crystal; space group; case; functional; remark; volume [A^3/atom]; measured
hexagonal Zn2Ir3La; P6/mmm; -; HSEsol; -; 17; -
tetragonal In2AuTi; P4/mmm; -; DFT-r2SCAN; -; 19; -
tetragonal Al5NbTaTi; P4/mmm; -; AM05; -; 16; -
monoclinic Be2KCsBr6; Cm; -0.75% (100) biaxial strain; DFT-PBEsol; -; 31; -
Zr2MoAu; Fm-3m; -; HSE12s; -; 19; -
NbMnFeSn; F-43m; -; DFT (LDA); -; 14; -
trigonal PtZrS2Se2; P-3m1; -; HSE06+D3(BJ); -; 21; -
cubic GaPdHfLi; F-43m; -; WC; -; 15; -
tetragonal AgAuHf; I4mm; -; DFT-PBEsol; -; 18; -
zinc-blende beryllium selenide; -; -; SevenNet-0 (machine-learned potential); -; 17; -
Sc2SbSe; R3m; -; mBEEF; -; 23; -
orthorhombic CuSiO3 (copper metasilicate); Pmma; [010] axis strained uniaxially by -1.5%; rVV10; not the ground state; 12; unstrained CuSiO3 (R-3): volume = 15.50 Å³/atom (diffraction)